Simulation summary

Calculations on InGa3N2As2 (space group R3m) with DFT-PBEsol yield a volume of 18 Å³/atom.

With r2SCAN+D3(BJ)-ATM, we obtain for AlCuMg (space group Imma) a volume of 15 Å³/atom.

With PET-OMAD-S (machine-learned potential), we obtain for PtAu4 (space group I4/m) (+0.75% biaxial strain in the (100) plane) a volume of 17 Å³/atom.

With DFT-PBEsol, we obtain for CaP4Zn5 (space group P-3m1) a volume of 17 Å³/atom.

Calculations on Hf4InN2Zn (space group P-6m2) with TM yield a volume of 16 Å³/atom.

With MACE-MPA-0+D3(BJ) (machine-learned potential), we obtain for AlIn3P2AsSb (space group P1) (-1% uniaxial strain along [010]) a volume of 27 Å³/atom.

With DFT-PBEsol, we obtain for HgSnTe4Zn2 (space group C2/m) a volume of 26 Å³/atom.

With GAM, we obtain for MoW3 (space group Pmm2) a volume of 16 Å³/atom.

Calculations on lithia (space group P42/mnm) with r2SCAN-L yield a volume of 9 Å³/atom. Experimentally, Li2O (Fm-3m) has a volume of 8.22 Å³/atom (diffraction).

Calculations on MgZn3SeTe3 (space group Pmm2) with DFT-PBEsol yield a volume of 28 Å³/atom.

Calculations on GeIn4S2SiTe4 (space group Amm2) with DFT-PBEsol yield a volume of 25 Å³/atom.

Calculations on Bi2La2PSbY2 (space group P2/m) (biaxial ε∥ = +1.2%, (100) plane) with PET-MAD-S 1.6 (machine-learned potential) yield a volume of 32 Å³/atom.

Calculations on AsBiSe3 (space group R3m) (P = 2 GPa) with r2SCAN+rVV10 yield a volume of 25 Å³/atom.

With PET-MAD-S 1.6 (machine-learned potential), we obtain for AlBN2 (space group R3m) (P = 10 GPa) a volume of 8 Å³/atom.

Calculations on monoclinic zirconium dioxide (space group P21/c) with r2SCAN+rVV10 yield a volume of 12 Å³/atom. Measurements on ZrO2 (P21/c) find a volume of 11.73 Å³/atom (298 K, diffraction).

With PET-OMat-S (machine-learned potential), we obtain for B5BiP3Sb (space group R3m) a volume of 15 Å³/atom.

Calculations on N6TaW5 (space group P3m1) with DFT-PBEsol yield a volume of 12 Å³/atom.

Calculations on Ba2O6TaZr (space group Fm-3m) with DFT-r2SCAN yield a volume of 14 Å³/atom.

With PET-OMAD-S (machine-learned potential), we obtain for alpha-rubidium azide (space group I4/mcm) a volume of 18 Å³/atom.

Calculations on Br2CdCl4RbSb (space group C2) with PET-OMat-S+D3(BJ) (machine-learned potential) yield a volume of 33 Å³/atom.

Calculations on Cd2HgS4Zn (space group Cm) with DFT-r2SCAN yield a volume of 24 Å³/atom.

With DFT-r2SCAN, we obtain for Y4SnN2S (space group P-6m2) a volume of 19 Å³/atom.

With SCAN+rVV10, we obtain for MoRu2Si (space group P4/mmm) a volume of 13 Å³/atom.

Calculations on Hg4Se3Te (space group Cm) with Stillinger-Weber (force field) yield a volume of 29 Å³/atom.

Calculations on delafossite PdCoO2 (space group R-3m) (at 7.5 GPa) with DFT (LDA) yield a volume of 10 Å³/atom.

Calculations on AgAuIn3Sn (space group Pmm2) with PET-MAD-S 1.6 (machine-learned potential) yield a volume of 24 Å³/atom.

Calculations on chalcopyrite copper indium sulfide (space group I-42d) (biaxial ε∥ = -3%, (001) plane) with PET-MAD-S 1.6 (machine-learned potential) yield a volume of 21 Å³/atom. As measured, unstrained CuInS2 (I-42d) has a volume of 21.04 Å³/atom (diffraction).

Calculations on diamond-structure metallic lead (space group Fd-3m) with DFT-r2SCAN yield a volume of 42 Å³/atom. Measurements on Pb (Fm-3m) find a volume of 30.33 Å³/atom (diffraction).

With DFT-PBEsol, we obtain for KBeP (space group P-6m2) a volume of 20 Å³/atom.

Calculations on Ag5Pb (space group R32) with DFT-HSE06 yield a volume of 19 Å³/atom.

Calculations on MoSSe (space group Pmn21) with vdW-DF3-opt2 yield a volume of 19 Å³/atom.

With r2SCAN+rVV10, we obtain for GeSn3S7Se (space group P3m1) a volume of 23 Å³/atom.